Computed values

We ran N12-SX on Ti3Pt2NiGe3 (titanium platinum nickel germanide) (P3m1) and found that its computed lowest direct bandgap is 1.774 eV.
We ran HSE06 on hafnium substituting for titanium in Ti3Ni2Au3 intermetallic (P-62m) (1 of 9 replaced) (remark: doubtful: the average over energy may be far from the value at the Fermi level itself, and can even change the other way) and found that its density of states N(E) averaged over approximately EF ± 0.4 eV is 0.484 states/eV per atom.
When Al substituting for Ge (next to 1 Si and 3 Sn) in Sn7Ge2Si5 (R3m) (1 in 6) is calculated with PBEsol, the ΔE_sub is 0.39 eV.
We ran r2SCAN+rVV10 on nickel substituting for iridium in Ir3Sn7 intermetallic (Im-3m) (1 of 12 replaced) and found that its density of states N(E) averaged over approximately EF ± 0.4 eV is 0.284 states/eV per atom.
When a neutral Mo-on-Ta antisite (next to 6 Se) in TaMoSe3Te (Pmm2) (24-atom cell) is calculated with rVV10 (remark: doubtful: the cell's symmetry or starting geometry may have kept it from a lower structure), the density of states N(E) averaged over approximately EF ± 0.4 eV is 0.589 states/eV per atom.
When a neutral Y vacancy (next to 2 As, 1 Sb and 3 Se) in Y4SbAsSe2 (P2/m) (32-atom cell) is calculated with MVS, the density of states N(E) averaged over approximately EF ± 0.4 eV is 0.273 states/eV per atom.
We ran PBEsol on half-Heusler NiMnSb (F-43m) and found that its density of states N(E) averaged over approximately EF ± 0.2 eV is 0.245 states/eV per atom, its mean magnitude of the group velocity on the Fermi surface is 8.151 10⁵ m/s, its spin polarization near the Fermi level is 93.94 % and its largest atomic spin magnetic moment is 3.614 μB. When NiMnSb (F-43m) is measured, the ordered moment is 3.79 μB (for Mn, 15 K, polarized neutron scattering).
When YPo (Fm-3m) is calculated with HSE06 (remark: doubtful: it includes the strain energy of another functional's geometry), the E_form is -1.15 eV per atom.